1. Be4SeO3 in P-43m: r²SCAN volume 9.2 Å³/atom
2. D1a Ni4Mo, +1.5% (001) biaxial strain: LDA volume 11.0 Å³/atom; vs observed: unstrained Ni4Mo (I4/m): volume = 11.66 Å³/atom (diffraction)